formula, space group, case, functional, result, experimental value
N6Sc8Ti, R-3, -, r2SCAN+rVV10, elongation of the crystal's equilibrium form 1; equilibrium morphology flatness 1.116, -
AsMnRu, P-62m, "V(Mn)⁰, Mn-rich limit", DFT (r2SCAN), defect formation energy 0.8 eV, -
Cd5TeSe4, I-4, -, r2SCAN+rVV10, computed minimum direct band gap 1.00 eV, "CdSe0.8Te0.2 (alloy, P63mc): band gap 1.56 eV (film, optical absorption)"
3R-MoSe2, R3m, -, DFT (r2SCAN), V/N 22 Å3/atom, -
KHg, P-1, (10-1) surface, DFT (r2SCAN), workfunction 1.9 eV, -
CoTcZr2, Fm-3m, (110) face, DFT (r2SCAN), specific surface energy 2.2 J m⁻², -
Au2CdZr, Fm-3m, (111) face, DFT (r2SCAN), workfunction 4.4 eV, -
BiCu16Ga15S16Te16, P1, -, r2SCAN with spin-orbit coupling, energy gap from the r2SCAN meta-GGA with spin-orbit interaction 0.88 eV, -